First-principles data

PET-OMAD-S (machine-learned potential) run on Cd6SSe2Te3 in Pm finished: cell volume per atom = 30 A^3/atom
r²SCAN run on FeMnNb in Imma, No. 74, under uniaxial strain of -1% in the [100] direction finished: cell volume per atom = 13 A^3/atom
r2SCAN+rVV10 run on Cu₆AgNi in P2/m, No. 10 finished: cell volume per atom = 12 A^3/atom
optPBE-vdW run on HfTe in P4/nmm, No. 129, (001) in-plane biaxial strain of +2.4% finished: cell volume per atom = 26 A^3/atom
r²SCAN run on Al₇Cu₆Pt in P2/m, No. 10 finished: cell volume per atom = 13 A^3/atom
r²SCAN run on Hg2Zn2S3Te in Cm finished: cell volume per atom = 25 A^3/atom
PET-OMat-S (machine-learned potential) run on Cu₆Pd₂AuPt₃ in I4mm, No. 107, (100) in-plane biaxial strain of +3% finished: cell volume per atom = 14 A^3/atom
r²SCAN run on SrTiNiAs2 in I-4m2 finished: cell volume per atom = 20 A^3/atom
vdW-DF3-opt2 run on InNiPtMg in F-43m, No. 216 finished: cell volume per atom = 16 A^3/atom
r²SCAN run on CdPb₄S₃Se₂ in R3m, No. 160, (11-20) in-plane biaxial strain of -0.75% finished: cell volume per atom = 26 A^3/atom
HSE06+D3 run on C₂HgN₂Te₂ in C2/m, No. 12 finished: cell volume per atom = 27 A^3/atom
EAM (force field) run on AlCu₃Pt₄ in I4/mmm, No. 139, (001) in-plane biaxial strain of +1% (remark: doubtful: it relaxed to a cell whose proportions differ from the given one's by over 8%) finished: cell volume per atom = 13 A^3/atom
PBEsol run on Au₇V in I4/mmm, No. 139 finished: cell volume per atom = 17 A^3/atom
PBEsol run on Tl₃AgAu₂Ca₃ in P-62m, No. 189, (0001) in-plane biaxial strain of -1.5% finished: cell volume per atom = 23 A^3/atom
r²SCAN run on ZrAg6Al in P4/mmm finished: cell volume per atom = 18 A^3/atom
MS2 run on Pb2CdH6 in I4/mmm finished: cell volume per atom = 12 A^3/atom
PET-OMat-S (machine-learned potential) run on Fe3CoMnNi in P4mm finished: cell volume per atom = 11 A^3/atom
SevenNet-0 (machine-learned potential) run on Co₂Ru₄NbTa in Pmm2, No. 25 finished: cell volume per atom = 14 A^3/atom
PET-MAD-S 1.6 (machine-learned potential) run on Zn₃Mg₃S₄Se₂ in P3m1, No. 156, under uniaxial strain of -2% in the [1-100] direction finished: cell volume per atom = 22 A^3/atom
PBEsol+D3 run on Li₂MgSiS₄ in I-42m, No. 121 finished: cell volume per atom = 19 A^3/atom
PBEsol run on Sc4CoNi3 in Pmm2 finished: cell volume per atom = 16 A^3/atom
PBEsol run on Ca₂C₃ in Pnnm, No. 58 finished: cell volume per atom = 17 A^3/atom
SevenNet-l3i5 (machine-learned potential) run on Sn₂RuRhBa in P4/nmm, No. 129 finished: cell volume per atom = 24 A^3/atom
HSE06+D3(BJ) run on C₂₈H₂₂O₂S₄ in P2₁/c, No. 14, under 1 GPa (remark: doubtful: the cell isn't fully relaxed) finished: cell volume per atom = 10 A^3/atom [measured: C28H22O2S4 (P21/c) at ambient pressure: volume = 10.96 Å³/atom (173 K, diffraction)]
r²SCAN run on GaInAu₂Se₂Te₂ in C2, No. 5 finished: cell volume per atom = 29 A^3/atom
PET-OMAD-S+D3(BJ) (machine-learned potential) run on Al₂SrP₂ in P6₃/mmc, No. 194 finished: cell volume per atom = 22 A^3/atom
PBEsol run on Cd₂Pb₃Te₅ in R-3m, No. 166 finished: cell volume per atom = 31 A^3/atom
PET-OMat-S (machine-learned potential) run on Al₃PtY₄ in Pmm2, No. 25 finished: cell volume per atom = 24 A^3/atom
r²SCAN run on ScGaIn₂N₄ in Amm2, No. 38 finished: cell volume per atom = 14 A^3/atom
r²SCAN run on SnAl₃Fe₂ in Fd-3m, No. 227 finished: cell volume per atom = 15 A^3/atom
r²SCAN run on InMgAsSe in R3m, No. 160 finished: cell volume per atom = 28 A^3/atom
PET-OMat-S (machine-learned potential) run on Cu₄Mg₄EuCa in P-1, No. 2 finished: cell volume per atom = 22 A^3/atom